According to HSE06 hybrid DFT, LaScSe2 (space group P4/mmm) (remark: without LO-TO splitting) has an ω_max(Γ) of 226 cm^-1.

At the PET-OMat-S (machine-learned potential) level, ordered Cd0.75Hg0.25Se (space group R3m) (fixed Cd3HgS4 cell) (remark: without LO-TO splitting) shows an ω_max(Γ) of 220 cm^-1.

At the r2SCAN meta-GGA level, Cu3TaS2Te2 (space group Cmm2) (+1.5% uniaxial strain parallel to [010]) (remark: without LO-TO splitting) shows an ω_max(Γ) of 409 cm^-1.

According to optB88-vdW, ordered Mg0.75Hg0.25Te (space group P-43m) (remark: without LO-TO splitting) has an ω_max(Γ) of 281 cm^-1.

According to r2SCAN meta-GGA, A15 Ta3Sb (remark: without LO-TO splitting) has an ω_max(Γ) of 215 cm^-1.

At the MACE-MPA-0 (machine-learned potential) level, WPdNi2 (space group I-4m2) (remark: without LO-TO splitting) shows an ω_max(Γ) of 232 cm^-1.

According to r2SCAN meta-GGA, TiSnO4 (space group I41/amd) (remark: without LO-TO splitting) has an ω_max(Γ) of 904 cm^-1.

At the PET-OMat-S+D3(BJ) (machine-learned potential) level, SbS (space group P-3m1) (remark: without LO-TO splitting) shows an ω_max(Γ) of 263 cm^-1.

According to PET-OMAD-S (machine-learned potential), Sr2CuGe (space group Amm2) (remark: without LO-TO splitting) has an ω_max(Γ) of 238 cm^-1.

According to sX-LDA, rock-salt strontium monoxide (shear strain of +3.6% between the [001] and [110] directions) (remark: without LO-TO splitting) has an ω_max(Γ) of 242 cm^-1. In experiments on unstrained SrO (Fm-3m), the highest zone-centre phonon is 227 cm⁻¹ (infrared dielectric response).

According to PET-OMat-S (machine-learned potential), CsAgC2 (space group P4/mmm) (remark: without LO-TO splitting) has an ω_max(Γ) of 1948 cm^-1. As measured, CsAgC2 (P42/mmc) has a highest zone-centre phonon of 1965 cm⁻¹ (powder, Raman).

According to Stillinger-Weber (force field), Cd3Hg3Se2Te4 (space group Cm) (under uniaxial strain of +2.4% in the [010] direction, other dimensions fixed) (remark: without LO-TO splitting) has an ω_max(Γ) of 230 cm^-1.

At the DFT (PBEsol) level, Rb2ThAu2Se4 (space group C2/m) (on the lattice of Rb2ThAu2Te4) (remark: without LO-TO splitting) shows an ω_max(Γ) of 179 cm^-1.

At the MACE-MPA-0 (machine-learned potential) level, Ir2MnGa (space group P4/mmm) (fixed Ir2ZnGa cell) (remark: without LO-TO splitting) shows an ω_max(Γ) of 264 cm^-1.

At the DFT (PBEsol) level, theta-aluminum(III) oxide (space group C2/m) (-1% uniaxial strain parallel to [010]) (remark: without LO-TO splitting) shows an ω_max(Γ) of 820 cm^-1. Experimentally, unstrained Al2O3 (corundum, R-3c) has a highest zone-centre phonon of 751 cm⁻¹ (ceramic, Raman backscattering).

According to PET-MAD-S 1.6 (machine-learned potential), RbCl2F (space group P4/mmm) (+0.5% uniaxial strain parallel to [100]) (remark: without LO-TO splitting) has an ω_max(Γ) of 470 cm^-1.

At the DFT (PBEsol) level, RbO2Cl (space group C2/c) (remark: without LO-TO splitting) shows an ω_max(Γ) of 854 cm^-1.

According to HSEsol+SOC, CaScB4 (space group P6/mmm) (remark: without LO-TO splitting) has an ω_max(Γ) of 728 cm^-1.

According to rigid-ion Morse (force field), CuAlSn2O6 (space group R3) (at 16 GPa) (remark: without LO-TO splitting) has an ω_max(Γ) of 896 cm^-1.

According to r2SCAN meta-GGA, ruthenium diselenide (space group P42/mnm) (remark: without LO-TO splitting) has an ω_max(Γ) of 284 cm^-1.

According to r²SCAN+D3(BJ)-ATM, ScZn2BiO6 (space group R3) (remark: without LO-TO splitting) has an ω_max(Γ) of 648 cm^-1.

At the HSE06 hybrid DFT level, Sc2RuIn (space group P4/mmm) (P = 6 GPa) (remark: without LO-TO splitting) shows an ω_max(Γ) of 329 cm^-1.

At the optB88-vdW level, CsGeSbI6 (space group P312) (at 4 GPa) (remark: without LO-TO splitting) shows an ω_max(Γ) of 178 cm^-1.

According to DFT (PBEsol), CoAgCu3 (space group R3m) (remark: without LO-TO splitting) has an ω_max(Γ) of 260 cm^-1.

At the r2SCAN meta-GGA level, Sr3Lu2Ag2O5Se2 (space group I4/mmm) (remark: without LO-TO splitting) shows an ω_max(Γ) of 717 cm^-1.

According to r2SCAN meta-GGA, VPd2Cu (space group P4/mmm) (remark: without LO-TO splitting) has an ω_max(Γ) of 261 cm^-1.

At the HSE06 hybrid DFT level, BaAgZn2Ga (space group Imm2) (P = 2 GPa) (remark: without LO-TO splitting) shows an ω_max(Γ) of 177 cm^-1.

According to r2SCAN meta-GGA, ordered Hg0.4Cd0.6S0.8Se0.2 (space group R3m) (+3% biaxial strain parallel to (0001), zero out-of-plane strain) (remark: without LO-TO splitting) has an ω_max(Γ) of 270 cm^-1.

According to DFT (PBEsol), NaCdClBr2 (space group P21/m) (remark: without LO-TO splitting) has an ω_max(Γ) of 236 cm^-1.

According to r2SCAN meta-GGA, ordered In0.5Ga1.5AsBi (space group Amm2) (remark: without LO-TO splitting) has an ω_max(Γ) of 220 cm^-1.

According to PBE0, CuAgCoBr4 (space group I-4) (remark: without LO-TO splitting) has an ω_max(Γ) of 233 cm^-1.

According to WC, cubic magnesium dioxide (-3% uniaxial strain parallel to [001]) (remark: without LO-TO splitting) has an ω_max(Γ) of 897 cm^-1.